Hf2Sn [P63/mmc] by optB88-vdW => atomic volume 21 A^3/atom
wurtzite GaP [P63mc], at 1.5 GPa by GW (G0W0 from PBE) => theoretical E_gap 2.1 eV; vs experiment: GaP (wurtzite, P63mc): band gap 2.13 eV (nanostructure, 4 K)
MgAl2O4 spinel, +1.6% [110] uniaxial strain by PET-MAD-S 1.6 (machine-learned potential) => atomic volume 9 A^3/atom; vs experiment: unstrained MgAl2O4 (Fd-3m): volume 9.42 Å³/atom (diffraction)
MoPt4 intermetallic [I4/m, #87] by HSE12 => mean density of states in a window of roughly ±0.2 eV centred on EF 0.572 states/eV per atom
ordered Ta0.25Nb0.75B [Cm, #8] by r2SCAN+SOC => mean density of states in a window of roughly ±0.2 eV centred on EF 0.236 states/eV per atom
Ge [P43212], +3% biaxial strain in the (001) plane by GFN1-xTB (tight binding) => ΔE vs. the undeformed cell 16.63 meV atom⁻¹, average in-plane stress (tensile positive) 3.762 GPa
ordered Mg0.25Cd0.75S [R3m, #160], -4.5% equibiaxial strain in (10-10) by r2SCAN+D4 => theoretical E_gap 1.8 eV
TiRhCuAl intermetallic [F-43m, #216] by revTPSS => theoretical E_gap 0.0 eV
LiCaRuGa3 intermetallic [R3m, #160], +1.5% equibiaxial strain in (0001) by r²SCAN => unit-cell parameter a 5.525 Å, unit-cell edge length c 12.18 Å, density 5.529 g cm⁻³, average nearest-neighbor distance ⟨dNN⟩ 2.697 Å, minimum first-shell distance around Ca 3.045 Å, d_max from Ca to its first coordination shell 3.306 Å
La2O3 (lanthanum oxide) [P4_2/mcm, #132] by GGA-PBEsol => ε∞ (isotropic average) 4.610, directionally averaged long-wavelength refractive index 2.147; vs experiment: La2O3 (P-3m1): electronic permittivity 4 (from refractive index squared); La2O3 (phase not stated): refractive index 1.88 (at 525 nm, approximate, for 500-550 nm)
Ti2Zr3WC3 (titanium zirconium tungsten carbide) [P3m1, #156] by PET-OMAD-S (machine-learned potential) => bulk elastic modulus 140 GPa
GeTiO4 [Cc, #9], -2% equibiaxial strain in (100) by PBEsol+DMFT => theoretical E_gap 5.9 eV